| Crystal | Symmetry | System | Functional | Result | measured |
|---|---|---|---|---|---|
| rhombohedral PbHfF6 | No. 166 | - | HSE06 | V/N 15 Å3/atom | - |
| orthorhombic Li2FeGaO4 | No. 31 | - | r2SCAN | density ρ 3.91 g/cm3; cohesive energy 4.79 eV/atom | - |
| hexagonal FeReN2 | No. 194 | - | r2SCAN | V/N 10 Å3/atom | - |
| Cu3Mn3Ta2O12 | Cm | - | r2SCAN | E_form -2.0 eV/atom | - |
| Li3LuBi2 | I-42d | - | r²SCAN with spin-orbit coupling | VBM spin splitting (r2SCAN) 58 meV; r2SCAN Rashba coefficient αR at the valence band maximum 0.50 eV Å; spin splitting at the bottom of the conduction band with the r2SCAN meta-GGA 0.000 meV; r²SCAN conduction-band-edge Rashba constant 0.08 eV Å; r²SCAN single-axis weight of the spin polarisation at the bottom of the conduction band 50 % | - |
| tetragonal Co3Pt4Ga | No. 123 | - | r2SCAN | net magnetic moment μ 0.0 μ_B/atom | - |
| CdAl2Se4 | R-3m | - | HSEsol | net magnetic moment μ 0.0 μ_B/atom | - |
| cubic CeYNi4 | No. 216 | spin-restricted | r2SCAN | E_form -0.3 eV/atom | - |
| monoclinic NiMnCrO4 | No. 15 | - | r²SCAN+U | E_form -1.9 eV/atom | - |
| hexagonal barium monoferrite (BaFe2O4) | No. 182 | - | r²SCAN+U | net magnetic moment μ 0.0 μ_B/atom | - |
| hexagonal Ba3Fe2TiO9 | No. 186 | - | r2SCAN | net magnetic moment μ 0.0 μ_B/atom | - |
| cubic Laves phase LuCo2 | - | - | PBE | V/N 15 Å3/atom | volume = 15.06 Å³/atom (diffraction) |
| V6RhSi | Pm-3 | - | r2SCAN | net magnetic moment μ 0.0 μ_B/atom | - |
| rhombohedral CsTe2O6 | No. 166 | - | r2SCAN | density ρ 5.66 g/cm3; decomposition energy (negative if stable) -98 meV per atom; cohesive energy 3.76 eV/atom | - |
| Co2O(AsO4) | C2/c | - | r²SCAN+U | maximum altermagnetic splitting ΔE_max 0.32 eV; mean altermagnetic spin-splitting energy ⟨ΔE⟩ 0.063 eV; energy of the lowest non-altermagnetic order relative to the lowest altermagnetic order 23.5 meV per magnetic atom | - |
| CaSmMn2O5 | P21 | - | a learned potential, on a structure that the potential relaxed and DFT didn't | volume after relaxation with a machine-learning interatomic potential instead of DFT 12.93 Å3/atom; E_f (MLIP energy and geometry, not DFT-relaxed) -2.740 eV/atom; MLIP energy above competing phases (MLIP-relaxed structure, no DFT relaxation) 114 meV per atom | - |
| trigonal ZrSeS | No. 164 | - | DD-r²SCANH with spin-orbit coupling | theoretical band gap 0.9 eV | band gap = 1.46 eV (single crystal, n-type, approximate) |
| CoMnS2 | Pna21 | transition: Curie | r²SCAN linear response, Monte Carlo | linear-response Curie temperature TC 375 K | - |
| tetragonal EuBeSbH | No. 129 | - | r²SCAN+U | E(trivalent) − E(divalent) 1.64 eV per ion; volume reduction of the trivalent state relative to the divalent state 7.3 % | - |
| triclinic Cs3CuBr2F3 | No. 2 | - | r2SCAN | V/N 31 Å3/atom | - |
| Eu2MgF6 | P-3m1 | - | r2SCAN | density ρ 6.49 g/cm3; decomposition energy (negative if stable) 55 meV per atom; cohesive energy 5.21 eV/atom | - |
| hexagonal ZrTa3N3 | No. 186 | - | r2SCAN | density ρ 13.20 g/cm3; decomposition energy (negative if stable) 125 meV per atom; cohesive energy 7.53 eV/atom; density of states at the Fermi level 0.24 per eV per atom | - |
| Zn3As2 | P42/nmc | - | HSE06 | V/N 21 Å3/atom | Zn3As2 (Pn-3m): volume = 19.61 Å³/atom (diffraction) |
| orthorhombic RbU2O6 | No. 26 | - | r2SCAN | maximum on-site magnetic moment 0.88 Bohr magnetons; μ_0M_s 0.00 T; E(lowest non-FM order) − E(FM) -6.7 meV per magnetic atom | - |